DFT results

formula & symmetry & system & observed & functional & result \\
\hline
Mo2 S1 Se7 W2 & Cm, #8 & uniaxial [001] strain of -1% & - & HSE06+D3(BJ) & computed smallest direct gap 1.577 eV \\
tantalum oxide (Ta$_{2}$O$_{5}$) & C2/m, #12 & +2% equibiaxial strain in (100) & unstrained Ta2O5 (Amm2): band gap = 4.0 eV (powder, diffuse reflectance) & DFT (PBEsol) & computed smallest direct gap 3.349 eV \\
S1 Te1 Zn2 & P$\bar{4}$m2, #115 & uniaxial [001] strain of -0.8% & - & DD-PBE0 & computed smallest direct gap 1.793 eV \\
ScSbSe3 & P21/m & - & - & HSE06+D3(BJ) & computed smallest direct gap 1.298 eV; hole mass (harmonic mean over directions) 0.479 m_e \\
silver lead iridium hydride (AgPbIrH$_{6}$) & P3m1, #156 & - & - & SCAN & computed smallest direct gap 2.503 eV \\
cesium bismuth oxide (Cs$_{2}$Bi$_{2}$O$_{5}$) & P1, #1 & uniaxial [100] strain of -0.75% & - & HSE06 hybrid DFT & computed smallest direct gap 2.431 eV \\
mercury lead selenide (HgPbSe$_{2}$) & P$\bar{4}$m2, #115 & - & - & HSE06 hybrid DFT & computed smallest direct gap 1.321 eV \\
SrO & P42/mnm & on the lattice of BaO & unstrained SrO (phase not stated): smallest direct gap = 5.79 eV (2 K, at X) & HSE06 hybrid DFT & computed smallest direct gap 3.273 eV \\